Zr<sub>3</sub>SiO<sub>8</sub> (space group R-3m, No. 166) was studied in DFT (PBEsol), where its density equals 5.741 g/cm³, its mean distance to the nearest neighbour equals 1.895 Å, its lattice constant a equals 6.898 Å, its lattice constant c equals 9.050 Å and its mean distance from the Zr site to its 6 nearest neighbours equals 2.180 Å.

Within r2SCAN+D3(BJ), HfSn3S8 (space group P-4m2) (at 4.5 GPa) is found to have a lattice constant a of 4.219 Å, a lattice constant c of 14.04 Å, a density of 5.256 g/cm³, a mean distance to the nearest neighbour of 2.449 Å, a shortest distance from Hf to its first shell of neighbours of 2.416 Å and a longest distance from Hf to its first shell of neighbours of 2.416 Å.

GaAl<sub>2</sub>B<sub>3</sub>N<sub>6</sub> (space group Amm2, No. 38) was studied in DFT (LDA) (remark: doubtful), where its hole mass (harmonic mean over directions) equals 0.931 m_e.

NbSb2 (space group C2/m) (-3.6% biaxial strain in the (010) plane, other dimensions held) was studied in DFT (r2SCAN), where its density of states within about 0.2 eV of the Fermi level equals 0.140 states/eV per atom, its energy relative to the unstrained cell equals 56.18 meV/atom and its mean in-plane stress, positive in tension equals -11.78 GPa.

Within DFT (PBE), an atomically thin sheet of ordered Zr<sub>0.5</sub>Ti<sub>0.5</sub>Te<sub>2</sub> (+1.2% in-plane biaxial strain) is found to have a work function of 4.92 eV.

Within DFT (PBEsol), Fe<sub>3</sub>Co<sub>2</sub>Pt (space group Cmmm, No. 65) is found to have a density of states within about 0.2 eV of the Fermi level of 1.020 states/eV per atom, a spin polarisation near the Fermi level of -71.09 % and a largest spin moment on one atom of 2.833 μB.

Within DFT (PBE), gallium vanadate (space group Pmc2<sub>1</sub>, No. 26) (-2% biaxial strain parallel to (001)) is found to have a calculated smallest direct gap of 1.477 eV.

Within DFT (PBE), MgSnSiO5 (space group Amm2) (+0.8% uniaxial strain along [001]) is found to have an energy relative to the unstrained cell of 0.421 meV/atom and a uniaxial stress, positive in tension of 1.522 GPa.

Within MACE-MPA-0 (machine-learned potential), AlTaC<sub>2</sub> (space group P4/mmm, No. 123) is found to have a bulk modulus of 221 GPa.

Within CHGNet 0.3.0+D3(BJ) (machine-learned potential), ordered Ge<sub>0.25</sub>Si<sub>0.75</sub>O<sub>2</sub> (space group Pmmm, No. 47) (-1% strain applied along the [001] axis) is found to have a volume of 8.2 Å³/atom.

Within DFT (PBEsol), ScLaSi<sub>2</sub>O<sub>7</sub> (space group C2, No. 5) is found to have a density of 4.186 g/cm³, a mean distance to the nearest neighbour of 1.738 Å, a lattice constant a of 6.916 Å, a lattice constant b of 8.779 Å, a lattice constant c of 4.674 Å and a β of the conventional cell of 100.3 °.

Pr<sub>3</sub>Mn<sub>7</sub>C<sub>2</sub> (space group P-3m1, No. 164) was studied in DFT (PBE), where its lattice constant a equals 5.354 Å and its lattice constant c equals 14.54 Å.

IrCu2Sn (space group R3m) (at 2.5 GPa) was studied in DFT (r2SCAN), where its calculated band gap equals 0.00 eV.

ordered Hf<sub>0.75</sub>Ti<sub>0.25</sub>O<sub>2</sub> (space group P-4m2, No. 115) (cell parameters taken from Hf<sub>3</sub>ZrO<sub>8</sub>) was studied in DFT (PBEsol), where its lowest optical phonon at the zone centre (negative if imaginary) equals -177.1 cm⁻¹ and its mean electronic relative permittivity equals 5.981.

Within DFT (PBEsol), ordered Zr<sub>0.75</sub>Ti<sub>0.25</sub>O<sub>2</sub> (space group I-42m, No. 121) (-1% biaxial strain parallel to (110)) (remark: doubtful) is found to have a mean electron mass of 2.65 m_e.

ilmenite-type ZnGeO3 (space group R-3) was studied in DFT (PBE), where its hole mass (harmonic mean over directions) equals 2.598 m_e.

zinc-blende CdS (space group F-43m) (+3% biaxial strain in the (111) plane, other dimensions held) was studied in DFT (PBE) (remark: doubtful), where its static permittivity equals 11.8. As measured, unstrained CdS (P63mc) has a static permittivity of 8.7 (300 K).

CdHfO2Se (space group P4/mmm) was studied in DFT (PBEsol), where its energy of formation equals -1.84 eV/atom.

potarite (PdHg) (space group P4/mmm) (+4.5% biaxial strain in the (001) plane, other dimensions held) was studied in DFT (PBE), where its density of states within about 0.2 eV of the Fermi level equals 0.383 states/eV per atom, its mean Fermi velocity equals 7.426 10⁵ m/s, its energy relative to the unstrained cell equals 47.11 meV/atom and its mean in-plane stress, positive in tension equals 8.127 GPa.

ordered Zr<sub>0.5</sub>Hf<sub>0.5</sub>Si<sub>0.5</sub>Ge<sub>0.5</sub> (space group Pmmm, No. 47) (cell parameters taken from ZrTiSiGe) was studied in DFT (PBE), where its density of states within about 0.2 eV of the Fermi level equals 0.415 states/eV per atom and its mean Fermi velocity equals 4.235 10⁵ m/s.

YAlN<sub>2</sub> (space group R-3m, No. 166) was studied in DFT (PBEsol), where its lowest optical phonon at the zone centre (negative if imaginary) equals 122.3 cm⁻¹.

Within rigid-ion Morse (force field), CrFeO<sub>3</sub> (space group R-3, No. 148) (-2.4% strain applied along the [0001] axis) is found to have a volume of 9.6 Å³/atom.

Within RPBE, Cd<sub>6</sub>HgTe<sub>7</sub> (space group R3m, No. 160) (-1.5% strain applied along the [0001] axis) is found to have a calculated smallest direct gap of 0.388 eV.

Within DFT (LDA), BAl3As4 (space group Amm2) (remark: doubtful: it includes the strain energy of another functional's geometry) is found to have an energy of formation of -0.20 eV/atom.

InSbTe<sub>3</sub> (space group C2/m, No. 12) was studied in PBE+D3(BJ), where its energy of formation equals -0.19 eV/atom.

Within DFT (PBE), V<sub>3</sub>NbC<sub>4</sub> (space group P4/mmm, No. 123) (cell parameters taken from Ta<sub>3</sub>NbC<sub>4</sub>) is found to have a density of states within about 0.2 eV of the Fermi level of 0.660 states/eV per atom.

CrTaTe4 (space group P2/m, no. 10) (treated as non-magnetic) was studied in DFT (LDA), where its density of states within about 0.4 eV of the Fermi level equals 0.824 states/eV per atom.

BTO (space group Amm2, No. 38) was studied in GW (G0W0@PBE), where its calculated smallest direct gap equals 4.491 eV. Measurements on BaTiO3 (tetragonal, P4mm) find a smallest direct gap of 3.05 eV (single crystal, 298 K, from k^2 extrapolation, optical absorption edge).

Ga<sub>3</sub>Al<sub>4</sub>As<sub>7</sub> (space group R3m, No. 160) (R3m-type order, 29% pairs of dissimilar atoms) was studied in PET-OMAD-S+D3(BJ) (machine-learned potential) (remark: without LO-TO splitting), where its top optical phonon equals 383 cm-1.

rock-salt indium nitride (space group Fm-3m, No. 225) was studied in DFT (LDA), where its shear modulus (Hill average) equals 109.9 GPa, its Young's modulus (Hill average) equals 276.4 GPa, its elastic constant C11 equals 307.0 GPa, its elastic constant C12 equals 131.1 GPa, its elastic constant C44 equals 127.6 GPa and its Poisson's ratio (Hill average) equals 0.257.

demicheleite-(I) (bismuth sulfoiodide) (space group Pnma, No. 62) (+3% strain applied along the [010] axis) was studied in PBE0@PBE, where its calculated smallest direct gap equals 3.122 eV. As measured, unstrained BiSI (Pnma) has a smallest direct gap of 1.63 eV (room-temperature photoluminescence peak).

Sn3SSeTe (space group I4mm, no. 107) (with the lattice vectors of Ge3SSeTe) was studied in DFT (PBEsol), where its mean distance to the nearest neighbour equals 2.763 Å and its mean distance from the Sn site to its first shell of neighbours equals 2.830 Å.